First-principles data

Crystal & Symmetry & Case & Functional & Remark & Result & measured \\
\hline
zincochromite (Cr₂ZnO₄) & - & ferromagnetic (001) planes stacked antiferromagnetically & HSE03 & - & calculated lowest direct bandgap 4.048 eV; maximum site-projected spin moment 2.439 μB & - \\
PbCl2 & - & sheet & DFT (PBEsol) & - & calculated lowest direct bandgap 3.587 eV & - \\
trigonal ordered In₀.₇₅Ga₀.₂₅Se₀.₆₂₅S₀.₃₇₅ & P3m1 & -1.5% strain applied along the [11̄00] axis & HSE06@PBE & - & calculated lowest direct bandgap 1.199 eV & - \\
WS₂ & - & nanosheet, both in-plane lattice constants changed by +1% & HSE06 hybrid DFT & - & calculated lowest direct bandgap 2.260 eV & - \\
tetragonal ordered ZnS₀.₈Se₀.₂ & I4̄m2 & (001) biaxial strain, ε = +2.4% & WC & - & calculated lowest direct bandgap 1.603 eV & - \\
HfGeO4 & Cmmm & - & revTPSS & - & calculated lowest direct bandgap 1.595 eV & - \\
LaBiAl2O6 & R32 & - & HSE06@PBE & - & calculated lowest direct bandgap 3.939 eV & - \\
cubic ordered K₁.₅Li₀.₅O & Pn3̄m & at a pressure of 16 GPa & rSCAN & - & calculated lowest direct bandgap 2.676 eV & - \\
hexagonal Sc₂H₃P₃O₉ & P6₃/m & biaxially strained by +1.5% in the (0001) plane, cell otherwise fixed & HSE06 hybrid DFT & - & calculated lowest direct bandgap 6.652 eV & - \\
rhombohedral BiAs & R3m & - & r2SCAN meta-GGA & doubtful: the gap is so narrow that the bands may be crossed or inverted & calculated lowest direct bandgap 0.327 eV & - \\
hexagonal CdS & P6₃mc & (101̄0) biaxial strain, ε = -0.5% & HSE06 hybrid DFT & - & calculated lowest direct bandgap 2.109 eV & unstrained CdS (cubic, F-43m): band gap 2.41 eV \\
ZnHfO3 & R3c & - & DFT (PBEsol) & - & calculated lowest direct bandgap 3.456 eV & - \\
alpha-Si₃N₄ & P31c & - & HSE06@PBE & - & calculated lowest direct bandgap 6.164 eV & optical gap 5.6 eV (powder, diffuse reflectance edge) \\
tetragonal ordered CdSe₀.₂Te₀.₈ & I4̄ & under uniaxial strain of +4.5% in the [110] direction, other dimensions fixed & HSE06@PBE & - & calculated lowest direct bandgap 1.186 eV & unstrained CdSe0.2Te0.8 (alloy, F-43m): band gap 1.43 eV (photoluminescence) \\
monoclinic NbYO₄ & P2/c & (010) biaxial strain, ε = -1% & RPBE & - & calculated lowest direct bandgap 3.610 eV & NbYO4 (C2/c): optical gap 4.4 eV (at an unstated temperature, from Tauc plots of transmittance, on a single crystal) \\
cubic BiTiBaNaO₆ & F4̄3m & - & HSE03 & - & calculated lowest direct bandgap 2.009 eV & - \\
trigonal Bi₄SnTe₇ & P3̄m1 & - & DFT-LDA & - & calculated lowest direct bandgap 0.206 eV & - \\
trigonal GaCu₂ScO₄ & P3̄m1 & - & PBE0 & - & calculated lowest direct bandgap 4.149 eV & - \\
zinc-blende ZrC & F-43m & - & DFT-LDA & - & calculated lowest direct bandgap 0.529 eV & - \\
monoclinic ordered Al₀.₂₅In₀.₅Ga₀.₂₅N & Cm & - & GW (G0W0 from PBE) & - & calculated lowest direct bandgap 1.353 eV & - \\
orthorhombic ordered Mg₀.₅Zn₀.₅O & Pmc2₁ & +1.6% strain applied along the [100] axis & DFT-LDA & - & calculated lowest direct bandgap 2.038 eV & Mg0.5Zn0.5O (alloy, P63mc): band gap 4.5 eV (film) \\
delafossite AlCuO₂ & R3̄m & - & r2SCAN meta-GGA & - & calculated lowest direct bandgap 2.861 eV & - \\
orthorhombic SiO₂ & Pna2₁ & +3.6% strain applied along the [010] axis & HSE06@PBE & - & calculated lowest direct bandgap 7.436 eV & unstrained SiO2 (P42/mnm): optical gap 8.75 eV (single crystal, 290 K, optical absorption threshold) \\
WMoS4 & - & sheet & MS2 & - & calculated lowest direct bandgap 1.721 eV & - \\
orthorhombic AlB₃N₄ & Imm2 & - & PBE0@PBE & - & calculated lowest direct bandgap 4.957 eV & - \\
cubic TlO₄Cl & F4̄3m & biaxially strained by +2.25% in the (110) plane, cell otherwise fixed & HSE06@PBE & - & calculated lowest direct bandgap 6.117 eV & - \\
monoclinic ordered Sn₀.₆₂₅Ge₀.₃₇₅O & Cm & - & HSE06 hybrid DFT & - & calculated lowest direct bandgap 2.770 eV & - \\
Sn₂NBr & - & nanosheet, +1.6% in-plane uniaxial strain perpendicular to the shortest lattice vector & HSE06@PBE & - & calculated lowest direct bandgap 1.219 eV & - \\
hexagonal HfSiO₄ & P6̄m2 & - & GW (G0W0 from PBE) & - & calculated lowest direct bandgap 7.040 eV & - \\
trigonal ordered Ga₀.₅Al₀.₅P₀.₅As₀.₅ & P3m1 & biaxially strained by +1% in the (0001) plane, cell otherwise fixed & HSE06@PBE & - & calculated lowest direct bandgap 1.831 eV & - \\
InGa2BN4 & Cm & - & LAK & - & calculated lowest direct bandgap 1.707 eV & - \\
monoclinic TaBiBa₂O₆ & - & (100) biaxial strain, ε = -0.5% & HSE06@PBE & doubtful: the step to a band edge, which was taken from another method's bands, may not hold here & calculated lowest direct bandgap 3.653 eV & TaBiBa2O6 (R-3): band gap 3.2 eV (film, 40 nm, optical absorption) \\